First-principles data

compound, symmetry, system, measured, method, remark, result
Al₃CoCu₂, P4/mmm, "neutral Al vacancy (V_Al) (next to 6 Al and 8 Cu), 24 atoms/cell", -, PBEsol, -, mean outward shift of the defect site's first shell of neighbours -0.080 Å; largest shift of a host atom 0.142 Å
Mg3Zn2O5, Immm, "B substituting for Zn, 1 in 10", -, PET-OMat-S (machine-learned potential), -, substitution energy 0.99 eV
FeNiPt, P3m1, "Ga substitutional on Pt (Ga_Pt), 25% Ga-doped", -, PBEsol, -, lattice constant a 2.621 Å; lattice constant c 6.257 Å; mean distance from the doped site to its 12 nearest neighbours 2.635 Å; change in volume per atom -1.399 %
ordered Sn₀.₅Ge₀.₅S₂, P2/m, "two-dimensional crystal, 1-layer", -, PBE0@PBE, -, electron affinity 4.98 eV
CN₂Nb₃(010) surface, Immm, thickness t = 8.8 Å, -, PET-OMAD-S (machine-learned potential), -, surface energy 1.32 J/m²
ordered InSb₀.₇₅As₀.₂₅, P-43m, "neutral As vacancy (V_As), 32 atoms/cell", -, LDA, -, computed gap between filled and empty levels 0.000 eV
Al₂Nb₃Ru₆Ti, P-3m1, -, -, rev-vdW-DF2, doubtful, density of states within about 0.4 eV of the Fermi level 0.309 states/eV per atom
Ge₂PbSi, R3m, "Ga substitutional on Si (Ga_Si), site fraction 1/7", -, PBEsol, -, density of states within about 0.4 eV of the Fermi level 0.162 states/eV per atom
AlGa₂N₃(100) surface, Imm2, thickness t = 9.5 Å, -, r2SCAN, -, surface energy 2.20 J/m²
HfO₃Sn, R-3, "two-dimensional crystal, 1-layer", -, HSE06@PBE, -, computed band gap 4.67 eV
P₄Sr₃(010) surface, Fdd2, thickness t = 4.3 Å, -, PBEsol, -, ionization energy 3.29 eV
cristobalite-type boron phosphate, I-4, "neutral O vacancy (V_O), 30-atom supercell, referenced to the pure elements", -, SevenNet-0+D3(BJ) (machine-learned potential), -, formation energy 4.95 eV
As₅Ga₂In₄P, P3m1, "Sn substitutional on As (Sn_As) (site 2 of 5), site fraction 1/15", -, MACE-MPA-0 (machine-learned potential), -, substitution energy 0.97 eV
ClGaTe, Pnnm, "two-dimensional crystal, layer count 2", -, LDA, -, electron affinity 4.36 eV
AlMg(10-10) surface, R-3m, thickness t = 4.4 Å, -, PBE, -, work function 3.91 eV
InN, F-43m, -, InN (P63mc): volume 15.39 Å³/atom (diffraction), PBE, -, volume 16.0 Å³ per atom